Computed values

Hg6SeS2Te3 in P31m (on the lattice of Cd6SeS2Te3) was studied in Stillinger-Weber (force field) (remark: without LO-TO splitting), where its highest-frequency Γ mode without LO–TO splitting equals 325 cm^-1. Within MACE-MPA-0 (machine-learned potential), ordered NiGe$_{0.5}$Si$_{0.5}$ in P4/mmm (remark: without LO-TO splitting) is found to have a highest-frequency Γ mode without LO–TO splitting of 319 cm^-1. Within GGA-PBE, tetragonal TiPbO$_{3}$ in P4mm (+0.8% [001] uniaxial strain) (remark: without LO-TO splitting) is found to have a highest-frequency Γ mode without LO–TO splitting of 752 cm^-1. Measurements on unstrained TiPbO3 (tetragonal perovskite, P4mm) find a highest zone-centre phonon of 626.8 cm⁻¹ (ceramic, 300 K, unpolarised Raman). A sheet of PtTe$_{2}$ (in-plane strain: +2%, biaxial) was studied in GGA-PBEsol (remark: without LO-TO splitting), where its highest-frequency Γ mode without LO–TO splitting equals 178 cm^-1. Within PET-MAD-S 1.6 (machine-learned potential), In$_{5}$Y$_{2}$N$_{7}$ in R-3m (remark: without LO-TO splitting) is found to have a highest-frequency Γ mode without LO–TO splitting of 579 cm^-1. rutile SnO$_{2}$ ((001)-plane biaxial strain: +1%) was studied in GGA-PBEsol (remark: without LO-TO splitting), where its highest-frequency Γ mode without LO–TO splitting equals 718 cm^-1. When unstrained SnO2 (rutile, P42/mnm) is measured, the highest zone-centre phonon is 776 cm⁻¹ (single crystal, B2g, Raman). CsCl-type ZnTm was studied in LDA (remark: without LO-TO splitting), where its highest-frequency Γ mode without LO–TO splitting equals 146 cm^-1. Zr$_{2}$BiKO$_{6}$ in P4/mmm was studied in MACE-MPA-0 (machine-learned potential) (remark: without LO-TO splitting), where its highest-frequency Γ mode without LO–TO splitting equals 770 cm^-1. Within PET-OMAD-S (machine-learned potential), ordered Ga$_{0.5}$In$_{0.5}$P$_{0.5}$Sb$_{0.5}$ in Pmm2 (remark: without LO-TO splitting) is found to have a highest-frequency Γ mode without LO–TO splitting of 298 cm^-1. MgGeN$_{2}$ in R3m was studied in LDA (remark: doubtful; without LO-TO splitting), where its highest-frequency Γ mode without LO–TO splitting equals 838 cm^-1. PbCa$_{2}$BaS in P4/mmm was studied in MACE-MPA-0 (machine-learned potential) (remark: without LO-TO splitting), where its highest-frequency Γ mode without LO–TO splitting equals 235 cm^-1. A sheet of WSSe (+1.5% biaxial strain in its plane) was studied in Stillinger-Weber (force field) (remark: without LO-TO splitting), where its highest-frequency Γ mode without LO–TO splitting equals 483 cm^-1.